Calculated properties

1. Ca4Zr3O10 (space group I4/mmm), at 6 GPa: r2SCAN+rVV10 mean electron mass 0.53 m_e
2. CoAg2CuSn4 (space group P3m1): HSE06 (remark: doubtful: it includes the strain energy of another functional's geometry) energy of formation 0.13 eV/atom
3. Al₂SiO₅ (space group Cmcm), lattice fixed to that of Al₂TiO₅: SCAN+rVV10 calculated band gap 5.34 eV; vs experiment: unstrained Al2SiO5 (Pnma): band gap 9.1 eV (single crystal, XPS valence edge plus core-level electron energy loss onset)
4. VNb₂TaSi₄ (space group Pmmm), under 12 GPa pressure: r2SCAN volume 14.1 Å³/atom
5. Sn3PbO8 (space group Pm), +2% biaxial strain in the (001) plane: r2SCAN volume 12.3 Å³/atom
6. MnNi₂Bi (space group P4/mmm): PBEsol (remark: doubtful: it relaxed to a cell whose proportions differ from the given one's by over 8%) energy of formation 0.17 eV/atom
7. CuFe6Ni7 (space group P4/mmm), at 1.5 GPa: r2SCAN density of states within about 0.4 eV of the Fermi level 0.649 states/eV per atom, spin polarisation near the Fermi level -57.77 %, largest spin moment on one atom 2.924 μB
8. Mg₂LaPt (space group Cmcm): PBEsol density of states within about 0.2 eV of the Fermi level 0.560 states/eV per atom
9. WMo3O8 (space group Immm), on the lattice of WTi3O8: HSE06 calculated band gap 0.00 eV
10. PdCuSn₄ (space group P4/mmm), +0.75% [001] uniaxial strain: PET-OMat-S (machine-learned potential) energy relative to the unstrained cell 0.108 meV/atom, uniaxial stress, positive in tension 0.198 GPa
11. Sc4Sb3Se (space group Pmm2): PBEsol volume 23.9 Å³/atom
12. monoclinic AlNbO4 (space group C2/m): PBEsol (remark: doubtful) mean electron mass 1.29 m_e
13. Sc3Au4 (space group I4/mmm): HSE06 calculated band gap 0.00 eV
14. SrVF6 (space group Fm-3m), on the lattice of SrMoF6: PBEsol net moment 0.12 μB/atom
15. Ti₂Co₃Ni₂Al₃ (space group P4mm): PBEsol refractive index at 193 nm 1.535, extinction coefficient at 193 nm 2.293
16. LaScGeN₂O₂ (space group P3m1): MACE-MPA-0 (machine-learned potential) (remark: doubtful: the cell is unstable against strain in DFT) shear modulus (Hill average) 25.27 GPa, Young's modulus (Hill average) 70.83 GPa, elastic constant C11 162.5 GPa, elastic constant C12 90.02 GPa, elastic constant C13 82.34 GPa, elastic constant C33 264.6 GPa